First-principles data

Formula & Symmetry & lab value & Method & Remark & Formation energy [eV/atom] \\
\hline
orthorhombic Ag3Au2 & Immm, #71 & - & SevenNet-l3i5 (machine-learned potential) & - & -0.05 \\
cubic Al8AuPt3 & Pm-3m, #221 & - & DFT (LDA) & - & -0.82 \\
Mg2Cd2ZnTe5 & I-4m2 & - & PET-MAD-S 1.6 (machine-learned potential) & - & -0.78 \\
YZn2Al2 & I4/mmm & - & DFT (LDA) & - & -0.47 \\
LiScBr4 & P2/m & - & rVV10 & - & -1.94 \\
LiMnSb & P4/nmm & - & DFT (PBEsol) & not the ground state & -0.02 \\
tetragonal calcium thioaluminate & I422, #97 & - & SG4 & - & -1.32 \\
tetragonal Mo3Nb2Zr & P4/mmm, #123 & - & hybrid DFT (HSE06) & doubtful: it includes the strain energy of another functional's geometry & -0.03 \\
trigonal Al2InSc3N6 & P-3m1, #164 & - & vdW-DF2 & - & -1.26 \\
Cu2HgTiSSe3 & Cm & - & hybrid DFT (HSE06) & - & -0.64 \\
tetragonal Ni2RhTi3 & P4/mmm, #123 & - & r2SCAN+rVV10 & - & -0.49 \\
tetragonal Y3LaO4Br2I2 & I4mm, #107 & - & SevenNet-l3i5+D3(BJ) (machine-learned potential) & - & -3.01 \\
Ba2SnS4 & Ama2 & - & DFT (r2SCAN) & - & -1.70 \\
YScO2S & P4mm & - & WC & - & -3.18 \\
orthorhombic ordered Zn0.75Hg0.25S0.75Se0.25 & Amm2, #38 & - & DFT (PBEsol) & - & -0.62 \\
trigonal LaY & P-3m1, #164 & - & DFT (r2SCAN) & - & 0.02 \\
tetragonal Cr8Ta3Zr & P-4m2, #115 & - & DFT (r2SCAN) & - & 0.09 \\
monoclinic ordered ZnS0.25Se0.25Te0.5 & Cm, #8 & - & WC & doubtful: it includes the strain energy of another functional's geometry & -0.52 \\
tetragonal Ag2PbSe2 & I4/mmm, #139 & - & DFT (r2SCAN) & - & -0.26 \\
rhombohedral ordered ZrPtGe0.5Sn0.5 & R3m, #160 & - & DFT (PBEsol) & - & -1.04 \\
orthorhombic Ni5Zr & Cmmm, #65 & Ni5Zr (F-43m): formation enthalpy -210 kJ/mol & DFT (PBEsol) & - & -0.27 \\
rhombohedral ZnPb3Se2Te2 & R-3m, #166 & - & PET-OMAD-S (machine-learned potential) & - & -0.37 \\
cubic BiPdCa & F-43m, #216 & - & PET-OMAD-S (machine-learned potential) & - & -0.72 \\
monoclinic Cd2HgSTe2 & Cm, #8 & - & PET-OMAD-S (machine-learned potential) & - & -0.34 \\